Calculated properties

As measured, undoped GaAs0.5P0.5 (alloy, F-43m) has a band gap of 2.0 eV (300 K). RPBE predicts that the P_{As}^{0} defect in ordered GaAs0.5P0.5 (P-4m2, tetragonal) (supercell size: 32 atoms) has a calculated largest gap near E_F of 0.955 eV and a calculated energy of the lowest unoccupied state relative to the highest occupied state of 0.955 eV.
GGA-PBEsol predicts that Al substituting for Ge in Ni2Ge (P63/mmc) (1 in 12) has a substitution energy E_sub of -0.62 eV.
vdW-DF-cx predicts that a 2D sheet of boron nitride (P-6m2, hexagonal) (4-layer-thick film) has a hole conductivity effective mass (directional harmonic mean) of 0.936 m_e.
GGA-PBE gives a (10-10)-oriented h-zirconium ruthenium phosphide surface (16.7 Å thick layer) an electron work function of 3.55 eV.
PET-MAD-S 1.6+D3(BJ) (machine-learned potential) gives ordered Hf0.75Zr0.25S1.25Se0.75 (Pm, monoclinic) a G_H of 23.08 GPa, a Young's modulus (Voigt–Reuss–Hill average) of 56.78 GPa and a ν_H of 0.230.
Experiment gives SiO2 (amorphous) an ionisation energy of 9.4 eV. HSE06@PBE predicts that a (0001)-oriented α-quartz silica surface (P3_221, trigonal) (18.4 Å thick layer) has an ionisation energy of 9.79 eV.
Measurements on Na3SbS4 (P-421c) find a volume of 23.39 Å³/atom (diffraction). GGA-PBEsol predicts that cubic sodium thioantimonate has a cell volume per atom of 22.4 Å3/atom.
DFT-LDA gives the Cd_{Zn} defect (site 6 of 6) in Zn3S2Se (P3m1, trigonal) (substitution level 1/18) (remark: doubtful: it includes the strain energy of another functional's geometry) a substitution energy E_sub of 0.63 eV.
GGA-PBE gives ordered Zr3Co2Ge0.5Si2.5 (Cm, monoclinic) (remark: doubtful: it includes the strain energy of another functional's geometry) a ΔH_f of -0.83 eV/atom.
PET-OMat-S (machine-learned potential) predicts that the Co_{Pt} defect in MnPt2Ni9 (P2/m, monoclinic) (substitution level 1/4) has a substitution energy E_sub of 0.36 eV.
PBE+SOC predicts that the (010) surface of Ga3P2As (Imm2) (17.5 Å film) has an ionisation energy of 5.09 eV.
GGA-PBEsol predicts that the Va_{Hg}^{0} defect (next to 3 Se and 1 Te) in ordered HgSe0.5Te0.5 (R3m, rhombohedral) (supercell size: 28 atoms) has a calculated energy of the lowest unoccupied state relative to the highest occupied state of 0.000 eV.